rhombohedral AlF3, in the GaF3 lattice / PBE / effective mass of electrons: 0.54 mₑ
3C-GaP, biaxial ε∥ = +0.75%, (001) plane / PBE / calculated minimum vertical band gap: 1.763 eV [expt.: unstrained GaP (F-43m): smallest direct gap 2.76 eV (300 K)]
tetragonal TiSi2 (I4/mmm, no. 139) / LDA / electronic density of states near the Fermi level (within about 0.2 eV): 0.770 states/eV per atom / ⟨vF⟩: 4.283 10⁵ m/s / energy relative to the Fddd phase: 207.4 meV per atom
rhombohedral PbSnSeTe (R3m, no. 160) / PBEsol / Hill-averaged shear modulus GH: 29.58 GPa / VRH-averaged elastic modulus E: 74.12 GPa / elastic constant C11: 87.82 GPa / elastic constant C12: 23.76 GPa / elastic constant C13: 38.69 GPa / elastic constant C33: 71.60 GPa
cubic ScN / PBEsol (remark: without LO-TO splitting) / ω_max(Γ): 304 cm-1 [expt.: ScN (Fm-3m): highest zone-centre phonon 340.7 cm⁻¹ (film, spectroscopic ellipsometry)]
trigonal ScAlN2 (P3m1, no. 156) / PET-OMat-S+D3(BJ) (machine-learned potential) / heat of formation: -1.58 eV per atom
AlBAs2 (P-4m2), at 2 GPa / PBEsol / lowest ω_opt(Γ) (< 0 if imaginary): 112.7 cm-1 / Tr(κL)/3 at 300 K: 81.46 W/(m K) / phonon thermal conductivity κph in the plane normal to c at 300 K: 89.47 W/(m K) / lattice thermal conductivity in the c direction at 300 K: 65.45 W/(m K) / mean κ_lat of the monoisotopic crystal at T = 300 K: 82.60 W/(m K)
trigonal InScN2 (P3m1, no. 156) / r²SCAN / mean atomic volume: 14.9 Å3/atom
tetragonal MgZnSe2 (P-4m2, no. 115) / MS2 (remark: doubtful: it includes the strain energy of another functional's geometry) / energy of mixing ΔE_mix (reference states: ZnSe and MgSe, both in space group F-43m): 13.90 meV per atom
rhombohedral RbLuSe2 (R-3m, no. 166) / HSE06@PBE / calculated band gap: 2.78 eV
cubic BN (F-43m, no. 216), biaxial ε∥ = -1.5%, (001) plane / PBE / mean atomic volume: 5.9 Å3/atom [expt.: unstrained BN (F-43m): volume 5.91 Å³/atom (diffraction)]
Mo (Im-3m), +1% uniaxial strain along [111] / PBEsol / mean atomic volume: 15.4 Å3/atom [expt.: unstrained Mo (Im-3m): volume 15.57 Å³/atom (diffraction)]